| Compound | Symmetry | Case | Method | Remark | Result | measured |
|---|---|---|---|---|---|---|
| SrCa3Mg8 | P3m1 | - | MACE-MPA-0 (machine-learned potential) | - | Voigt–Reuss–Hill shear modulus 17.38 GPa; modulus of elasticity (Hill average) 43.38 GPa; frequency of the highest optical mode at Γ in the computed cell 248.0 cm⁻¹; CaMg₂–SrMg₂ mixing energy (P63/mmc endmembers as reference) 1.442 meV/atom; VRH Poisson's ratio 0.248; longitudinal sound velocity vl (polycrystalline) 5.209 km/s | - |
| C54 TiSi₂ | Fddd, orthorhombic | (0 1 0) surface, film 4.1 angstroms in thickness | DFT-PBEsol | - | surface energy γ 2.2 J/m^2 | - |
| trigonal Al₂GaN₃ | P3m1, trigonal | neutral N vacancy (next to 1 Al and 3 Ga), supercell size: 24 atoms | DFT-HSE06 | - | calculated widest band gap in the vicinity of the Fermi level 2.018 eV; calculated occupied-unoccupied gap 0.000 eV | Al2GaN3 (alloy, P63mc): band gap 4.87 eV (film, optical transmittance and reflectance) |
| Mg3Zn2O5 | I4/mmm | In substituting for Zn, 10% In | DFT-PBEsol | - | calculated widest band gap in the vicinity of the Fermi level 1.826 eV; calculated occupied-unoccupied gap 0.000 eV | - |
| PtSeTe | P3m1 | (11-20) surface, 7.8 Å film | DFT-PBE | doubtful: it includes the strain energy of another functional's geometry | surface energy γ 0.9 J/m^2 | - |
| trigonal Au₃LiRb₂ | P3̄m1, trigonal | - | r2SCAN+SOC | doubtful: the gap is so narrow that the bands may be inverted | average electron effective mass 0.43 m0 | - |
| monoclinic Ta₂HfC₃ | P2/m, monoclinic | Si atom occupying a C lattice site (site 2 of 4), x_Si = 8.33% | DFT-r2SCAN | - | DOS within ~0.4 eV of EF 0.282 states/eV per atom | - |
| tetragonal MoWO₆ | P4mm, tetragonal | neutral W vacancy, 32-atom simulation cell, with respect to the elemental phases | DFT-PBE | doubtful | defect formation enthalpy ΔHf 17.1 eV | - |
| orthorhombic LiAgS | Cmcm, orthorhombic | - | DFT-PBE | - | calculated direct gap Eg,dir 2.080 eV | - |
| tetragonal GaInSe₂ | P4/mmm, tetragonal | (1 1 0) surface, film 11.3 angstroms in thickness | DFT-PBEsol | - | average nearest-neighbour interatomic distance 2.748 angstrom; z_max − z_min of the slab's atomic positions 8.918 angstrom; minimum interatomic distance 2.661 angstrom | - |
| RuOCl₂ | - | Fe atom occupying a Ru lattice site in a sheet, -1% in-plane biaxial strain, 25% Fe doping | DFT-PBE | - | net spin magnetization integrated over the cell 2.332 Bohr magnetons; largest single-site spin moment (m_max) 2.681 Bohr magnetons | - |
| tetragonal WGeSi | I4mm, tetragonal | (1 1 0) surface, film 13.9 angstroms in thickness | RPBE | - | WF 4.4 eV | - |
| HfMoCN | P3 | neutral Mo-on-Hf antisite (3-fold site), 36-atom cell | DFT-PBEsol | - | DOS within ~0.4 eV of EF 0.285 states/eV per atom | - |
| zincblende CuBr | - | - | DFT-PBEsol | - | longitudinal sound velocity vl (polycrystalline) 3.623 km/s; speed of sound (shear waves, polycrystal) 1.526 km/s; Debye temperature from elastic constants 184.0 K | longitudinal speed of sound 3.33 km/s (single crystal, low temperature, resonant Brillouin scattering), Debye temperature 207 K (300 K) |
| CuPt-ordered AlGaAs₂ | - | - | PBE+D3(BJ) | doubtful: it includes the strain energy of another functional's geometry | ΔEf -0.4 eV atom⁻¹ | - |
| tetragonal Zr₂Hf₂SiGe₃O₁₆ | P4̄m2, tetragonal | - | SevenNet-0 (machine-learned potential) | - | ΔEf -2.7 eV atom⁻¹ | - |
| monoclinic Al₂Ga₃InP₆ | C2, monoclinic | - | HSE06@PBE | - | calculated energy gap 2.3 eV | - |
| monoclinic GaInO₃ | C2/m, monoclinic | (0 0 1) surface, film 11.8 angstroms in thickness | DFT-PBEsol | - | average nearest-neighbour interatomic distance 1.895 angstrom; z_max − z_min of the slab's atomic positions 10.84 angstrom; minimum interatomic distance 1.817 angstrom | - |
| orthorhombic SiGe | Pmma, orthorhombic | (1 0 0) surface, 4.0-Å-thick slab passivated with hydrogen | vdW-DF-cx | - | calculated direct gap Eg,dir 2.276 eV | - |
| monoclinic InSc₅N₆ | C2/m, monoclinic | - | DFT-PBEsol | - | lowest optical-branch frequency at the BZ center (negative for an imaginary mode) 123.0 cm⁻¹ | - |
| β-Si₃N₄ | P6₃/m, hexagonal | (0001) surface, film 5.8 angstroms in thickness | r2SCAN+D3(BJ) | - | calculated energy gap 2.8 eV | bulk Si3N4 (amorphous): band gap 5.0 eV (298 K) |
| hexagonal BN | P6̄m2, hexagonal | O atom occupying a N lattice site (site 1 of 2), substituted fraction x = 1/24 | optB88-vdW | doubtful: it includes the strain energy of another functional's geometry | substitution energy E_sub 1.3 eV | - |
| CoNiAl2 | Pmc21 | (010) surface, 4.9 Å film | DFT-PBEsol | - | DOS within ~0.2 eV of EF 0.474 states/eV per atom | - |
| monoclinic Al₄GaAs₅ | Cm, monoclinic | - | r2SCAN+D4 | - | calculated direct gap Eg,dir 2.209 eV | - |
| trigonal Al₂GaSb₃ | P3m1, trigonal | neutral Ga vacancy (site 2 of 2), 36-atom simulation cell, with respect to the elemental phases | DFT-r2SCAN | doubtful | defect formation enthalpy ΔHf 2.6 eV | - |
| monoclinic FePTe₃ | C2/m, monoclinic | nanosheet, 2L | RPBE | doubtful | calculated energy gap 0.0 eV | - |
| tetragonal SnGeSi₁₄ | P4̄2m, tetragonal | neutral Sn self-interstitial, 32-atom simulation cell, with respect to the elemental phases | DFT-r2SCAN | doubtful: it includes the strain energy of another functional's geometry | defect formation enthalpy ΔHf 4.7 eV | - |
| orthorhombic Ti₂SeS | Imm2, orthorhombic | - | WC | - | DOS within ~0.4 eV of EF 0.374 states/eV per atom | - |
| trigonal GaInAs₂ | P3m1, trigonal | neutral As vacancy (next to 4 In), supercell size: 32 atoms | HSEsol | doubtful: the moment doesn't fit the electron count, so bands are partly filled on this k-mesh | calculated widest band gap in the vicinity of the Fermi level 0.288 eV; calculated occupied-unoccupied gap 0.000 eV; net spin magnetization integrated over the cell 0.506 Bohr magnetons; largest single-site spin moment (m_max) 0.057 Bohr magnetons | Ga0.5In0.5As (alloy): band gap 0.8 eV (polycrystal, 100 K, direct, n = 5e16 to 2.5e18 cm-3, photoconductivity) |
| tetragonal GaMnNi₂ | I4/mmm, tetragonal | (1 0 0) surface, film 3.8 angstroms in thickness | DFT-PBE | - | WF 4.2 eV | - |
| hexagonal Mo₃WS₈ | P6̄m2, hexagonal | neutral W self-interstitial, supercell size: 48 atoms | optB86b-vdW | doubtful: the moment doesn't fit the electron count, so bands are partly filled on this k-mesh | net spin magnetization integrated over the cell 1.503 Bohr magnetons; largest single-site spin moment (m_max) 1.241 Bohr magnetons | - |
| rhombohedral WSSe | R3m, rhombohedral | nanosheet, 1 layer thick | PBE+D3(BJ) | - | orientationally averaged effective hole mass (harmonic average) 0.470 m0 | - |